Calculated properties

Task: estimate the DD-r²SCANH result for a Na_Cd center in CdIn2O4 in I41/amd, #141 (1 in 4).
Answer: theoretical largest spacing between adjacent energy levels near the Fermi level 2.410 eV, theoretical E_gap (HOMO-LUMO) 0.000 eV, total spin magnetic moment of the cell 1 μB and largest local spin magnetic moment μ_spin 0.166 μB

Q: What does HSE06 hybrid DFT give for Fe substituting for Si (site 2 of 2) in SiO2 in P212121 (1 in 8) (remark: doubtful)?
A: The theoretical largest spacing between adjacent energy levels near the Fermi level is 2.251 eV.
When undoped SiO2 (amorphous) is measured, the band gap is 8.9 eV (approximate).

Task: estimate the r2SCAN meta-GGA result for Al3P2Sb in P3m1, #156.
Answer: theoretical largest spacing between adjacent energy levels near the Fermi level 0.582 eV and theoretical E_gap (HOMO-LUMO) 0.582 eV

Q: What does HSE06 hybrid DFT give for a Mg_In center (site 3 of 3) in In6AlSb7 in P1, #1 (1 in 12)?
A: The theoretical largest spacing between adjacent energy levels near the Fermi level is 0.646 eV and the theoretical E_gap (HOMO-LUMO) is 0.000 eV.

Q: What does GW (G₀W₀@r²SCAN) give for a Ni_Zn center (site 2 of 2) in MgZn4O5 in Immm, #71 (1 in 20)?
A: The theoretical largest spacing between adjacent energy levels near the Fermi level is 3.139 eV and the theoretical E_gap (HOMO-LUMO) is 3.139 eV.
As measured, Zn0.8Mg0.2O (alloy, wurtzite, P63mc) has an optical gap of 3.75 eV (film, 300 K, nominal composition, Mg fraction 0.1725 by EDX, Tauc plot of absorption).

Q: What does HSE06 hybrid DFT give for a V_N[0] center (site 2 of 4) in In3AlN4 in Pmn21, #31 (32-atom cell)?
A: The theoretical largest spacing between adjacent energy levels near the Fermi level is 1.657 eV and the theoretical E_gap (HOMO-LUMO) is 0.000 eV.

Q: What does HSE06 hybrid DFT give for a freestanding sheet of SiP?
A: The theoretical largest spacing between adjacent energy levels near the Fermi level is 2.126 eV and the theoretical E_gap (HOMO-LUMO) is 2.126 eV.

Q: What does AK13 give for a Ta_Ga[0] center in GaTaO4 in I41md, #109 (48-atom cell)?
A: The theoretical largest spacing between adjacent energy levels near the Fermi level is 2.573 eV and the theoretical E_gap (HOMO-LUMO) is 0.646 eV.
In the lab, undoped GaTaO4 (P2/c) shows a band gap of 4.61 eV (powder, diffuse reflectance).

Task: estimate the HSE06+D3(BJ) result for Zr3S4Se2 in P-3m1.
Answer: theoretical largest spacing between adjacent energy levels near the Fermi level 1.308 eV and theoretical E_gap (HOMO-LUMO) 1.308 eV

Task: estimate the DD-RSH-CAM result for a neutral Ra-on-Cd antisite in RaCdSbF in P4/nmm (32-atom cell).
Answer: theoretical largest spacing between adjacent energy levels near the Fermi level 1.297 eV and theoretical E_gap (HOMO-LUMO) 1.297 eV

Task: estimate the DD-r²SCANH result for a Ti_Mg center in chalcopyrite MgSiP2 (1 in 8).
Answer: theoretical largest spacing between adjacent energy levels near the Fermi level 1.177 eV, theoretical E_gap (HOMO-LUMO) 1.177 eV, total spin magnetic moment of the cell 2 μB and largest local spin magnetic moment μ_spin 1.464 μB
In experiments on undoped MgSiP2 (I-42d), the band gap is 2.2 eV.

Task: estimate the DFT (PBEsol) result for a N_O center (4-fold site) in Zr3TiO8 in P-43m, #215 (3.12% N).
Answer: theoretical largest spacing between adjacent energy levels near the Fermi level 2.870 eV and theoretical E_gap (HOMO-LUMO) 0.000 eV

Task: estimate the r²SCAN-L result for a Ge_i[0] center in BaGeAs2O8 in C2/m, #12 (36-atom cell).
Answer: theoretical largest spacing between adjacent energy levels near the Fermi level 2.279 eV and theoretical E_gap (HOMO-LUMO) 2.279 eV

Q: What does r²SCAN+rVV10 give for a Bi_Sn center in HfSnPt2S8 in Cm, #8 (1 in 4)?
A: The theoretical largest spacing between adjacent energy levels near the Fermi level is 0.524 eV and the theoretical E_gap (HOMO-LUMO) is 0.253 eV.

Q: What does r²SCAN+D3(BJ) give for a Pt_Sb center in Sb2Se2Te in R-3m, #166 (1 in 26)?
A: The theoretical largest spacing between adjacent energy levels near the Fermi level is 0.248 eV and the theoretical E_gap (HOMO-LUMO) is 0.000 eV.

Task: estimate the DFT (PBEsol) result for a Na_Mg center in MgCN2 in R-3m, #166 (1 in 16).
Answer: theoretical largest spacing between adjacent energy levels near the Fermi level 3.662 eV and theoretical E_gap (HOMO-LUMO) 0.000 eV

Q: What does r²SCAN+rVV10 give for Ni substituting for Co (7-fold site) in Ta4Co5Sb5 in I-4 (1 in 10)?
A: The theoretical largest spacing between adjacent energy levels near the Fermi level is 1.162 eV and the theoretical E_gap (HOMO-LUMO) is 0.000 eV.

Q: What does rev-vdW-DF2 give for an In_Zn center in ZnO2 in Pa-3, #205 (1 in 16) (remark: doubtful)?
A: The theoretical largest spacing between adjacent energy levels near the Fermi level is 1.540 eV.
In experiments on ZnO2 (Pa-3), the band gap is 4.6 eV (nanostructure, optical absorption).

Task: estimate the DFT (PBEsol) result for a neutral N vacancy (site 2 of 2) in Ga4N3P in I-42m (32-atom cell) (remark: doubtful: the moment doesn't fit the electron count, so bands are partly filled on this k-mesh).
Answer: theoretical largest spacing between adjacent energy levels near the Fermi level 0.355 eV and theoretical E_gap (HOMO-LUMO) 0.000 eV

Task: estimate the DFT-LDA result for O1-NiO2.
Answer: theoretical largest spacing between adjacent energy levels near the Fermi level 0.780 eV and theoretical E_gap (HOMO-LUMO) 0.780 eV

Q: What does r2SCAN meta-GGA give for Mg substituting for Ge in GeSe2 in I-42d (1 in 16)?
A: The theoretical largest spacing between adjacent energy levels near the Fermi level is 1.815 eV and the theoretical E_gap (HOMO-LUMO) is 0.000 eV.
When undoped GeSe2 (amorphous) is measured, the optical gap is 2.1 eV (298 K).

Task: estimate the HSE06 hybrid DFT result for an In_Ca center in CaSc2O4 in Cmcm, #63 (1 in 6).
Answer: theoretical largest spacing between adjacent energy levels near the Fermi level 4.290 eV and theoretical E_gap (HOMO-LUMO) 0.000 eV

Task: estimate the HSE06 hybrid DFT result for a Bi_P center in ZnSiPAs in I212121, #24 (1 in 8).
Answer: theoretical largest spacing between adjacent energy levels near the Fermi level 1.623 eV and theoretical E_gap (HOMO-LUMO) 1.623 eV

Q: What does HSE06+D3(BJ) give for a S_i[0] center in Hf3S4Se2 in P31m, #157 (27-atom cell)?
A: The theoretical largest spacing between adjacent energy levels near the Fermi level is 1.676 eV and the theoretical E_gap (HOMO-LUMO) is 1.676 eV.

Q: What does r²SCANh give for MgCdZn4Te6 in P3m1, #156?
A: The theoretical largest spacing between adjacent energy levels near the Fermi level is 2.023 eV and the theoretical E_gap (HOMO-LUMO) is 2.023 eV.

Q: What does HSE06 hybrid DFT give for a Cd_Zn center in ZnSnSi2O7 in C2/c, #15 (1 in 4)?
A: The theoretical largest spacing between adjacent energy levels near the Fermi level is 4.761 eV and the theoretical E_gap (HOMO-LUMO) is 4.761 eV.

Task: estimate the DFT-LDA result for S substituting for O (2-fold site) in Al5N3O3 in Pmm2 (1 in 12).
Answer: theoretical largest spacing between adjacent energy levels near the Fermi level 2.415 eV and theoretical E_gap (HOMO-LUMO) 2.415 eV

Task: estimate the HSE06 hybrid DFT result for a Se_S center in Ga2S2Te in I41md, #109 (1 in 12).
Answer: theoretical largest spacing between adjacent energy levels near the Fermi level 3.010 eV and theoretical E_gap (HOMO-LUMO) 3.010 eV

Task: estimate the DD-r²SCANH result for a Pd_Si center in wurtzite-stannite MgCu2SiS4 (1 in 4).
Answer: theoretical largest spacing between adjacent energy levels near the Fermi level 1.960 eV and theoretical E_gap (HOMO-LUMO) 0.948 eV
In the lab, undoped MgCu2SiS4 (Pmn21) shows an optical gap of 3.2 eV (at an unstated temperature, by diffuse reflectance).

Task: estimate the HSE06+D3(BJ) result for a Be_Se center (site 1 of 2) in epsilon-GaSe (1 in 16).
Answer: theoretical largest spacing between adjacent energy levels near the Fermi level 0.602 eV and theoretical E_gap (HOMO-LUMO) 0.000 eV
In the lab, undoped GaSe (P-6m2) shows a band gap of 2.0 eV (300 K).

Q: What does TASK give for a V_S[0] center (site 2 of 3) in Zn2SSe in Cm, #8 (36-atom cell)?
A: The theoretical largest spacing between adjacent energy levels near the Fermi level is 2.342 eV and the theoretical E_gap (HOMO-LUMO) is 2.342 eV.

Task: estimate the HSE06 hybrid DFT result for a Sn_Bi center in SrAgBiSe3 in P21/m, #11 (1 in 4).
Answer: theoretical largest spacing between adjacent energy levels near the Fermi level 0.720 eV, theoretical E_gap (HOMO-LUMO) 0.284 eV, total spin magnetic moment of the cell 1 μB and largest local spin magnetic moment μ_spin 0.201 μB